cubic indium(III) nitride (F-43m, No. 216), under biaxial strain of +1.6% in the (001) plane by PET-OMat-S+D3(BJ) (machine-learned potential) (remark: without LO-TO splitting) → highest zone-center phonon frequency 445 cm⁻¹ [lab value: InN (F-43m): highest zone-centre phonon = 457 cm⁻¹ (film, Raman scattering)]
trigonal Zr3SSeTe4 (P3m1, No. 156) by r2SCAN+rVV10 (remark: without LO-TO splitting) → highest zone-center phonon frequency 283 cm⁻¹
delafossite PdCoO2 (R-3m), -0.75% uniaxial strain along [1-100] by DFT-HSE06 (remark: without LO-TO splitting) → highest zone-center phonon frequency 755 cm⁻¹ [lab value: unstrained PdCoO2 (delafossite, R-3m): highest zone-centre phonon = 730 cm⁻¹ (single crystal)]
Dy2ScInO (P4/mmm) by SevenNet-l3i5 (machine-learned potential) (remark: without LO-TO splitting) → highest zone-center phonon frequency 276 cm⁻¹
orthorhombic indium orthovanadate, +2.25% [010]/[001] shear strain by DFT-PBEsol (remark: without LO-TO splitting) → highest zone-center phonon frequency 929 cm⁻¹ [lab value: unstrained InVO4 (Cmcm): highest zone-centre phonon = 918 cm⁻¹ (Raman)]
hexagonal caesium cadmium chloride (P63/mmc, No. 194) by DFT-r2SCAN (remark: without LO-TO splitting) → highest zone-center phonon frequency 251 cm⁻¹
Be3CdTe4 (P-43m) by DFT-HSE06 (remark: without LO-TO splitting) → highest zone-center phonon frequency 479 cm⁻¹
InSn (P4/mmm) by DFT-r2SCAN (remark: without LO-TO splitting) → highest zone-center phonon frequency 81 cm⁻¹
tetragonal Ba4H4At3Cl (I4mm, No. 107) by DFT-PBEsol (remark: without LO-TO splitting) → highest zone-center phonon frequency 911 cm⁻¹
tetragonal LiRh2NiC (P4/mmm, No. 123), with the lattice vectors of MgRh2NiC by DFT-r2SCAN (remark: without LO-TO splitting) → highest zone-center phonon frequency 562 cm⁻¹
trigonal ZrTiSe2Te2 (P3m1, No. 156), uniaxial strain ∥ [11-20]: +1%, transverse dimensions constant by rVV10 (remark: without LO-TO splitting) → highest zone-center phonon frequency 258 cm⁻¹
cubic MgTaIr2 (Fm-3m, No. 225) by DFT-HSE06 (remark: without LO-TO splitting) → highest zone-center phonon frequency 327 cm⁻¹